| compound | space group | case | method | result | experimental value |
|---|---|---|---|---|---|
| trigonal Al2Ni3Ti | P-3m1 | - | DFT-r2SCAN | theoretical band gap 0.00 eV | - |
| monoclinic Sn7Mn2Cd7Ag16Te24S6I2 | Cm | - | r²SCAN+rVV10 | compression modulus 43 GPa | - |
| tetragonal Pb2Ru2Zr3 | I4/mmm | - | DFT-PBEsol | calculated density 10.10 g cm⁻³; signed distance to the hull of all other phases (positive above) 126 meV per atom; DOS at EF 1.06 per eV per atom | - |
| Sc4Mg2HfTaAs8 | Cmmm | - | DFT-r2SCAN | calculated density 6.14 g cm⁻³; signed distance to the hull of all other phases (positive above) 87 meV per atom; energy of cohesion 4.68 eV per atom; DOS at EF 0.22 per eV per atom | - |
| tetragonal ZnHg2TeSe2 | I-4m2 | - | DFT-HSE06 | theoretical band gap 0.32 eV | - |
| cubic perovskite barium titanate | - | (110) surface | r²SCAN+rVV10 | specific surface energy 1.42 J m-2 | - |
| Sr3Ca4Cd4Sb4Te5 | R-3m | - | G0W0@r²SCAN (with r²SCAN's spin-orbit coupling added) | theoretical minimum direct band gap (G0W0+SOC) 1.19 eV; theoretical Eg,dir − Eg (G0W0+SOC) 0.00 eV | - |
| monoclinic BaSb2O4 | C2 | - | r²SCANh | theoretical band gap 2.88 eV | - |
| trigonal vanadium pentasulfide (V2S5) | P-3m1 | - | r²SCAN+rVV10 | largest atomic magnetic moment 1.01 μB; μ0M 0.09 T; magnitude of the spin polarisation P at the Fermi energy 41 %; energy by which FM order is favored over the best competing order -13 meV per magnetic atom | - |
| CaMg34B70 | P6/m | - | DFT-r2SCAN | calculated density 2.67 g cm⁻³; signed distance to the hull of all other phases (positive above) 19 meV per atom; energy of cohesion 4.88 eV per atom; DOS at EF 0.22 per eV per atom | - |
| cubic Ir2Th | Fd-3m | compare: mixture | RPBE against the same mixture relaxed again | RPBE reaction energy for formation from the competing phases 7 meV per atom | - |
| rhombohedral SnCsP3 | R-3m | (0001) surface | band alignment in G0W0 (on r²SCAN's bands) | G0W0 ionization potential 2.77 eV; G0W0 electron affinity of the most stable surface 0.56 eV | - |
| rhombohedral SbSiTe3 | R-3 | - | r²SCAN+rVV10 | formation enthalpy -0.14 eV per atom | - |
| Ce8Pt2ZrO20 | P1 | - | r²SCAN+U | compression modulus 176 GPa | - |
| monoclinic silicon carbide (SiC) | P21 | - | DFT-r2SCAN | average volume per atom 10.6 Å3/atom | SiC (R3m): volume 10.36 Å³/atom (diffraction) |
| cubic cesium hexafluorosilicate (Cs2SiF6) | Fm-3m | - | DFT-r2SCAN | theoretical smallest direct band-gap energy Eg,dir 8.09 eV | - |
| tetragonal ZnThAsN | P4/nmm | - | DFT-HSE06 | theoretical smallest direct band-gap energy Eg,dir 1.05 eV; bandgap calculated with spin–orbit coupling (SOC) 0.89 eV | - |
| orthorhombic Ni4YCa | Immm | hydrogen interstitial | DFT-r2SCAN | binding energy of a single interstitial H atom 0.20 eV; excess volume of the cell with one added H atom over the pristine cell 1.5 Å^3; ΔM_tot of the cell on adding one H atom 0.00 μB | - |
| spinel MgGa2O4 | Fd-3m | neutral O vacancy | DFT-r2SCAN | total magnetic moment difference (cell with one vacancy minus perfect cell) 0.00 μB | - |
| SnO(SO4) | C2/c | - | a search for surface states (r²SCAN) | theoretical portion of the bandgap spanned by surface states 0.58 eV; theoretical extent of occupied surface states into the band gap 0.58 eV; theoretical band gap narrowing due to unoccupied surface states 0.00 eV | - |
| rhombohedral Ni6Li2O7 | R-3m | - | r²SCAN+U+rVV10 | shear modulus 102 GPa; E-modulus 258 GPa | - |
| orthorhombic Au9MgK2 | Pmna | - | DFT-r2SCAN | shear modulus 30 GPa; E-modulus 80 GPa | - |
| orthorhombic zirconium digermanide (ZrGe2) | Cmcm | - | DFT-r2SCAN | average volume per atom 18.3 Å3/atom | volume 17.78 Å³/atom (diffraction) |
| triclinic Sn15ThSrBa15O48 | P1 | - | B3LYP | calculated density 6.94 g cm⁻³ | - |
| trirutile magnesium bismuthate | - | - | r²SCANh | theoretical smallest direct band-gap energy Eg,dir 0.97 eV; calculated density 7.93 g cm⁻³; signed distance to the hull of all other phases (positive above) 21 meV per atom | band gap 1.66 eV (trirutile, powder, UV-Vis diffuse reflectance) |
| orthorhombic Ag2Eu2Ca | Cmmm | - | DFT-r2SCAN | largest atomic magnetic moment 6.92 μB; μ0M 0.00 T; magnitude of the spin polarisation P at the Fermi energy 0.00 %; energy by which FM order is favored over the best competing order -11 meV per magnetic atom | - |
| Ba2CaBeO4 | P21/c | - | r²SCAN+rVV10 | magnetization M 0.00 μB per atom | - |
| Ti3O5 | C2/m | - | DFT-HSE06 | largest atomic magnetic moment 0.59 μB; μ0M 0.00 T | - |
| triclinic Mo2CuO6 | P-1 | element: Cu, temperature: 600, vacancies: 0 | PET-MAD corrected by r²SCAN, by classical dynamics | base-10 logarithm of the copper tracer diffusion coefficient (or its upper limit) in the pristine crystal at 600 K from molecular dynamics using a DFT-corrected interatomic potential -5.16 cm²/s; activation energy for Cu diffusion in the perfect crystal from MD with a DFT-corrected potential 0.28 eV | - |
| orthorhombic Ni2RbB2 | Cmcm | - | DFT-r2SCAN | formation enthalpy -0.19 eV per atom | - |
| tetragonal ReV2 | I4/mmm | (102) surface | DFT (LDA) | specific surface energy 3.76 J m-2 | - |
| monoclinic HfGeSe4 | P21/c | - | r²SCAN+rVV10 | magnetization M 0.00 μB per atom | - |